DFT results

Calculations on SrGeO3 [R32] (at 20 GPa) with HSE06@PBE yield a theoretical band gap of 3.55 eV. Experimentally, SrGeO3 (cubic perovskite, Pm-3m) at ambient pressure has a band gap of 2.7 eV.

With MACE-MPA-0 (machine-learned potential), we obtain for MgO3Ru [Pnma] a volume of 10.3 Å³ per atom.

With DFT (r2SCAN), we obtain for Pt2RbS3 [R-3m] (same cell size and shape as KPt2S3) a mean distance to the nearest neighbour of 2.502 Å and a mean distance from the Rb site to its 6 nearest neighbours of 3.337 Å.

Calculations on GaAlNP [Pmm2] with DFT (r2SCAN) (remark: doubtful) yield a density of states within about 0.2 eV of the Fermi level of 0.016 states/eV per atom.

With mBJ, we obtain for Ga5N6Sc [R3] a mean electron mass of 0.28 electron masses.

Calculations on ordered Ge0.5Si0.5O2 [C2] (biaxially strained by +0.75% in the (001) plane) with PET-OMat-S (machine-learned potential) yield a volume of 16.5 Å³ per atom.

Calculations on AlNbRu6 [P4/mmm] (+2.4% biaxial strain in the (001) plane) with DFT (r2SCAN) yield a density of states within about 0.2 eV of the Fermi level of 1.319 states/eV per atom, an energy relative to the unstrained cell of 12.12 meV/atom and a mean in-plane stress, positive in tension of 5.115 GPa.

With DFT (PBEsol), we obtain for Ga2InSb3 [Cm] (Cm ordering, 44% unlike pairs) a lattice constant a of 22.95 Å, a lattice constant b of 4.423 Å, a lattice constant c of 7.662 Å, a density of 5.609 g/cm³, a mean distance to the nearest neighbour of 2.673 Å and a β of the conventional cell of 109.4 °.

Calculations on hafnium orthosilicate (HfSiO4) [I4_1md] with DFT (r2SCAN) yield a theoretical band gap of 3.95 eV. In the lab, HfSiO4 (amorphous) shows a band gap of 6.0 eV.

Calculations on BiNa6P [R-3m] ((0001)-plane biaxial strain: +3.6%, cell clamped out of plane) with DFT (PBEsol) yield an energy relative to the unstrained cell of 9.663 meV/atom and a mean in-plane stress, positive in tension of 1.859 GPa.

With DFT (PBEsol), we obtain for CdPbS2 [P3m1] (at 3 GPa) a mean electron mass of 0.37 electron masses.

Calculations on η-AuSn4 [Ccce] (biaxially strained by -2.25% in the (001) plane) with DFT (PBEsol) yield a longest distance from Sn to its first shell of neighbours of 2.999 Å and a strain normal to the (001) plane of 2.200 %.

Calculations on Sc2InGaO6 [Cm] (Cm order with 29% unlike pairs) with hybrid DFT (HSE06) (remark: doubtful: the cell's symmetry or starting geometry may have kept it from a lower structure) yield a theoretical band gap of 4.64 eV.

Calculations on M'-yttrium orthotantalate [P2/c] (at 10 GPa) with MS2 yield a mean electron mass of 1.76 electron masses.

With MACE-MPA-0 (machine-learned potential), we obtain for Hf2SnGeO8 [Cmmm] (+0.5% biaxial strain in the (001) plane) a volume of 12.0 Å³ per atom.

Calculations on Zn2SnGeO6 [R3] with DFT (PBE) yield a volume of 11.1 Å³ per atom.

With PBE+D3(BJ), we obtain for a two-dimensional structure of bismuth triselenide (Bi2Se3) a theoretical smallest direct gap of 1.305 eV.

Calculations on GdLaO3 [P3m1] with SevenNet-0 (machine-learned potential) yield an elastic constant C44 of 52.91 GPa, a Poisson's ratio (Hill average) of 0.387, a longitudinal speed of sound in a polycrystal of 4.595 km/s, a transverse speed of sound in a polycrystal of 1.973 km/s and an elastic Debye temperature of 265.9 K.

Calculations on AlBiO6Sc2 [R3] (uniaxial strain ε = +2% along [0001]) with DFT (PBEsol) yield a volume of 11.9 Å³ per atom.

Calculations on Hf2SnO6 [Immm] with SevenNet-l3i5 (machine-learned potential) yield an energy of formation of -2.76 eV per atom.

With DFT (PBE), we obtain for FeSiTa [Pnma] a largest spin moment on one atom of 0.000 μB.

Calculations on a two-dimensional structure of germanium monotelluride (GeTe) with GLLB-SC yield a hole mass (harmonic mean over directions) of 0.238 m_e.

With DFT-LDA, we obtain for C2CoNi [P4/mmm] an energy of formation of 1.26 eV per atom.

With DFT-LDA, we obtain for ordered NbW0.5Mo1.5 [Cmm2] (biaxially strained by -2% in the (001) plane) a density of states within about 0.2 eV of the Fermi level of 0.511 states/eV per atom.